Computed values

compound  space group  case  theory  remark  result  lab value
SnHgAg2S3Se  Cm, No. 8  -1% uniaxial strain along [010]  AM05  -  strain energy 0.353 meV/atom; longitudinal stress in uniaxial tension (+) or compression (−) -0.437 GPa  -
Ga5P4As  I-4m2  -  DFT-PBEsol  -  transverse sound velocity v_t of the polycrystalline aggregate 3.398 km s⁻¹; Θ_D (elastic) 409.6 K  -
RhNaRb2I6  P-3m1, No. 164  -  TASK  doubtful  conduction-band effective mass 1.06 mₑ  -
In2AuNi  P-3m1, No. 164  -  DFT-HSE06  -  stiffness matrix element C13 65.49 GPa; stiffness matrix element C33 185.2 GPa; stiffness matrix element C44 35.52 GPa; Poisson's ratio (Hill) 0.381; longitudinal sound velocity v_l (polycrystalline) 3.501 km s⁻¹; transverse sound velocity v_t of the polycrystalline aggregate 1.536 km s⁻¹  -
Ti6PdAs2  P-62m  -  DFT-PBEsol  without LO-TO splitting  highest phonon wavenumber at q = 0 (without LO–TO splitting) 308 cm^-1  -
Ag3Zr6TiHf2  Cmmm, No. 65  +3% biaxial strain in the (001) plane  DFT-r2SCAN  -  first-shell Ti bond distance (max.) 3.226 Å; (001) out-of-plane strain -3.996 %  -
AlGaN2  R3m, No. 160  +2% biaxial strain in the (10-10) plane  DFT-PBEsol  -  lowest optical-branch frequency at the BZ center (negative for an imaginary mode) 110.7 cm^-1; average high-frequency dielectric constant 5.339; long-wavelength refractive index n_∞ averaged over polarisation directions 2.311  Al0.5Ga0.5N (alloy, P63mc): electronic permittivity = 4.4 (film, in the basal plane, infrared ellipsometry)
Be2Cd2STe3  P3m1, No. 156  -  DFT-HSE06  -  V/N 26.3 Å³/atom  -
InYBr6  C2, No. 5  -  rVV10  -  calculated band gap 2.14 eV  -
Al2GaN3  P4/nmm, No. 129  at 5 GPa  DFT-PBEsol  -  lowest optical-branch frequency at the BZ center (negative for an imaginary mode) 151.9 cm^-1; average lattice thermal conductivity at 300 K 24.63 W/(m·K); κ_L (⊥ c, 300 K) 28.04 W/(m·K); c-axis component of the lattice thermal conductivity tensor at 300 K 17.82 W/(m·K); average lattice thermal conductivity of the isotopically pure crystal at 300 K 24.77 W/(m·K)  -
CaGe2O5  P-1, No. 2  -1% biaxial strain in the (100) plane  DFT-HSE06  -  cell length a 5.470 Å; lattice parameter b 5.464 Å; c lattice constant 6.836 Å; density 4.892 g/cc; average nearest-neighbor distance 1.828 Å; minimum first-shell coordination distance d_min of Ge 1.742 Å  CaGe2O5 (P-1): c = 6.862 Å (powder X-ray diffraction, on the paper's own axes); unstrained CaGe2O5 (phase not stated): density = 4.86 g/cm³
monoclinic aluminum niobate  -  +2% biaxial strain in the (001) plane  DFT-PBEsol  -  strain energy 10.75 meV/atom; direction-averaged in-plane stress σ_ip (positive for tension) 7.056 GPa  -
AlGa2Ir3  P4/mmm, No. 123  -  PET-OMat-S (machine-learned potential)  -  formation energy -0.57 eV per atom  -
CdMgEu10  I4/mmm, No. 139  -  DFT-PBEsol  -  bulk modulus B 19 GPa  -
WAg3  Pmmm  -  PET-OMAD-S (machine-learned potential)  -  V/N 16.2 Å³/atom  -
Ga2AlMo3Sb3  Fmm2, No. 42  -1.6% biaxial strain in the (100) plane  PET-OMAD-S (machine-learned potential)  without LO-TO splitting  highest phonon wavenumber at q = 0 (without LO–TO splitting) 340 cm^-1  -
ZrMn2O6  P-31m  at 2.5 GPa  r²SCAN0  not the ground state  calculated band gap 4.61 eV  -
TiAl2SrO6  R-3, No. 148  -  DFT-r2SCAN  -  V/N 12.6 Å³/atom  -
InCu5  C2/m, No. 12  -  DFT-PBEsol  -  cell length a 4.539 Å; lattice parameter b 7.983 Å; c lattice constant 4.495 Å; density 9.295 g/cc; average nearest-neighbor distance 2.565 Å; conventional-cell β 108.4 °  -
B2 CoAl  Pm-3m  -  PBEsol+DMFT  -  largest long-lived d-shell local moment in the paramagnetic state 0.138 Bohr magnetons; maximum instantaneous local moment of a d shell 1.315 Bohr magnetons; quasiparticle mass renormalization 1.381  -
Ni5Cr  Cmmm, No. 65  -  DFT (LDA)  -  magnetic moment 0.00 μ_B/atom  -
ZnBa2SeO6  Fm-3m, No. 225  +1.2% biaxial strain in the (001) plane  DFT-r2SCAN  -  density 6.698 g/cc; average nearest-neighbor distance 2.056 Å; minimum first-shell coordination distance d_min of Ba 2.819 Å; first-shell Ba bond distance (max.) 2.855 Å; (001) out-of-plane strain -1.694 %  -
NiMn3Lu2Si4  C222, No. 21  -  MACE-MPA-0 (machine-learned potential)  -  bulk modulus B 118 GPa  -
LiSb3O4Cl2  Amm2, No. 38  -  DFT-PBEsol  -  calculated direct band gap 2.492 eV  -